Formula; Space group; System; Theory; Remark; Result; experiment
SnGeSi6O16; C2; -; SevenNet-0 (machine-learned potential); -; volume 16.0 Å³ per atom; -
ThPtSn; F-43m; -; optB86b-vdW; -; "calculated widest gap near the Fermi level 0.645 eV; calculated gap between filled and empty levels 0.645 eV"; -
(010)-oriented W3GeSi5 surface; Fmm2; t_film = 20.7 Å; PBE; -; density of states within about 0.2 eV of the Fermi level 0.388 states/eV per atom; -
In3Al3P2Sb4; P3m1; -; SCAN; -; calculated gap between filled and empty levels 0.000 eV; -
CdZnSSe; P3m1; (11-20) surface, 6.1 Å film; PET-OMat-S (machine-learned potential); -; surface energy 0.22 J/m²; -
In2Ga2AlP5; R3m; -; PET-OMat-S+D3(BJ) (machine-learned potential); -; volume 22.3 Å³ per atom; -
PbCdI4; P2/m; -; MACE-MPA-0+D3(BJ) (machine-learned potential); -; "shear modulus (Hill average) 7.26 GPa; Young's modulus (Hill average) 18.52 GPa; Poisson's ratio (Hill average) 0.276"; -
(11-20)-oriented Pb2SSe surface; R-3m; t_film = 8.6 Å; PBE; -; electron affinity 3.43 eV; -
cinnabar CdTe; P3121; (10-10) surface, 17.0 Å film; PBE; -; electron affinity 4.07 eV; CdTe (F-43m): electron affinity 4.28 eV
(010)-oriented PdNiSi2 surface; Pmn21; t_film = 5.4 Å; r²SCAN; -; work function 5.00 eV; -
(110)-oriented LiBi surface; P4/mmm; t_film = 7.1 Å; PBE; doubtful: it includes the strain energy of another functional's geometry; surface energy 0.36 J/m²; -
Hf3ZrO8; Pmm2; neutral missing Hf atom (site 1 of 2), periodic cell with 24 atoms; PBEsol; doubtful; net spin moment of the cell 1.923 μB; -
VFeBi; F-43m; -; r²SCAN; -; "lattice constant a 5.891 Å; density 10.26 g/cm³; mean distance to the nearest neighbour 2.551 Å; mean distance from Bi to its 4 nearest neighbours 2.551 Å"; -
HfSi3O8; Immm; -; PBEsol; -; mean electron mass 0.81 electron masses; -
(11-20)-oriented InAlBi2 surface; R-3m; t_film = 6.4 Å; rev-vdW-DF2; doubtful: it includes the strain energy of another functional's geometry; surface energy 0.56 J/m²; -
FeRu; C2/m; -; r²SCAN; doubtful: it includes the strain energy of another functional's geometry; energy of formation 0.40 eV per atom; -
(010)-oriented CuGaSSe surface; Cc; t_film = 3.8 Å; HSE06; -; calculated band gap 3.15 eV; bulk CuGaSSe (I-42d): optical gap 1.92 eV (absorption)
HfTiGe2; Pmma; -; PBEsol; -; energy of formation -0.53 eV per atom; -
HfZr4Ta3S16; P3m1; -; PBE+D3(BJ); -; "density of states within about 0.4 eV of the Fermi level 0.270 states/eV per atom; energy of mixing from HfZrS4 and ZrTaS4 in the P-3m1 structure 5.855 meV/atom"; -
Ni3In2Bi2; C2/m; -; BLYP; doubtful: it relaxed to a cell whose proportions differ from the given one's by over 8%; volume 22.4 Å³ per atom; -
(001)-oriented GeSiO4 surface; P21/c; t_film = 4.7 Å; PBEsol; doubtful; surface energy 1.08 J/m²; -
(11-20)-oriented ScZnInO4 surface; R3m; t_film = 5.2 Å; LDA; doubtful: it includes the strain energy of another functional's geometry; surface energy 1.35 J/m²; -
C; R-3m; sheet, 2 layers; optB86b-vdW; -; lowest optical phonon at the zone centre (negative if imaginary) -34.96 cm⁻¹; -
(11-20)-oriented GaAlP2 surface; P3m1; t_film = 7.8 Å; PW91; -; electron affinity 3.69 eV; -
(010)-oriented AlTaN2O surface; Cc; t_film = 6.1 Å; PBE; -; ionization potential 4.99 eV; -
Nb4C3; R-3m; B substituting for C (site 2 of 2), 1 in 12; RPBE; -; density of states within about 0.4 eV of the Fermi level 0.391 states/eV per atom; -
hafnium zirconate (HfZrO4); Pc; (010) slab, t_film = 15.7 Å; r²SCAN; -; "mean distance to the nearest neighbour 2.020 Å; distance between the film's outermost nuclei 15.29 Å; shortest distance between two atoms 1.984 Å"; -
half-Heusler MgCuSn; -; substitutional Li on the Mg site, 1 of 8 replaced; AM05; doubtful: it includes the strain energy of another functional's geometry; substitution energy 0.20 eV; -
(001)-oriented Cs2CdF4 surface; I4/mmm; t_film = 14.9 Å; MACE-MPA-0+D3(BJ) (machine-learned potential); -; surface energy 0.28 J/m²; -
(010)-oriented TaNb2N3 surface; Cm; t_film = 5.9 Å; PBEsol; -; density of states within about 0.2 eV of the Fermi level 0.612 states/eV per atom; -
silicon(IV) oxide (SiO2); Ima2; neutral missing O atom (site 3 of 3), periodic cell with 36 atoms; PBEsol; -; "mean outward shift of the defect site's first shell of neighbours -0.355 Å; largest shift of a host atom 0.363 Å"; -
Bi2Te2Se; R-3m; nanosheet, thickness 1 layer; LDA; -; ionization potential 5.53 eV; -